First-principles data

Formula & Symmetry & System & Theory & Cell volume per atom [Å³/atom] & measured \\
\hline
V$_{2}$CGe MAX phase & - & - & SOGGA11 & 12 & - \\
CdY2Ag & P4/mmm & - & WC & 24 & - \\
Mg2BeHgZn2Te3S3 & P1, triclinic & - & optPBE-vdW & 26 & - \\
BeCd$_{3}$S$_{2}$Te$_{2}$ & #8 & - & vdW-DF3-opt1 & 26 & - \\
Mg4LaZn & P4/mmm & - & r2SCAN-L & 23 & - \\
TiPdGe & #189 & +1% uniaxial strain along [11-20] & N12 & 15 & unstrained TiPdGe (P-62m): volume = 15.52 Å³/atom (293 K, diffraction) \\
SrCaRu$_{2}$Ge$_{2}$ & #99 & - & PBEsol & 21 & - \\
In3Al2P2Sb3 & R3m & +3% uniaxial strain along [1-100] & HSE06 & 29 & - \\
CrCuTe4 & P2/m & - & r2SCAN & 27 & - \\
InTe & #166 & -2.4% biaxial strain in the (0001) plane & r2SCAN+D3(BJ) & 35 & unstrained InTe (Fm-3m): volume = 29.22 Å³/atom (diffraction) \\
CuTaN$_{2}$ & #123 & - & PBEsol & 10 & CuTaN2 (R-3m): volume = 12.38 Å³/atom (293 K, diffraction) \\
HfZrCS & #187 & - & MS-B86bl & 15 & - \\
NiAu$_{3}$ & #123 & - & PBEsol & 15 & - \\
Cu$_{2}$PdZn$_{4}$ & #139 & - & r2SCAN & 14 & - \\
ordered BaSn$_{0.5}$Ge$_{0.5}$ & #38 & +0.75% biaxial strain in the (001) plane & HSEsol & 36 & - \\
GaB$_{2}$P$_{3}$ & #156 & at 16 GPa & vdW-DF3-opt2 & 13 & - \\